With DFT-r2SCAN, we obtain for SrAgAs (P6₃/mmc, hexagonal) a formation energy of -0.9 eV/atom.
With DFT-r2SCAN, we obtain for Hf5N4 (R-3m) a formation energy of -1.7 eV/atom.
Calculations on ZrHg (P4/mmm) with DFT-r2SCAN yield a formation energy of -0.2 eV/atom.
Calculations on AgNb₂Te₄ (C2/m, monoclinic) with r2SCAN+rVV10 yield a formation energy of -0.4 eV/atom.
Calculations on Ba2Bi3 (Immm) with DFT-PBEsol yield a formation energy of -0.8 eV/atom.
Calculations on Pb₃SnTe₄ (P4/mmm, tetragonal) with r2SCAN+rVV10 yield a formation energy of -0.4 eV/atom.
Calculations on ilmenite-type CuVO3 (R-3) with r2SCANh yield a formation energy of -1.9 eV/atom.
With r2SCAN+U, we obtain for orthorhombic NdFeO₃ a formation energy of -2.8 eV/atom. When NdFeO3 (Pnma) is measured, the formation enthalpy is -1358 kJ/mol (298.15 K, solid-state electrochemical cells and DSC).
With r2SCAN+U, we obtain for AgFe₂Mo₃O₁₂ (P1̄, triclinic) a formation energy of -1.7 eV/atom.
With r2SCAN+rVV10, we obtain for K2Hf2S5 (C2/c) a formation energy of -1.7 eV/atom.
With DFT-r2SCAN, we obtain for SrRh6As4 (P-6m2) a formation energy of -0.7 eV/atom.
With r2SCAN+rVV10, we obtain for La₅SbTe₄ (R3̄m, rhombohedral) a formation energy of -1.8 eV/atom.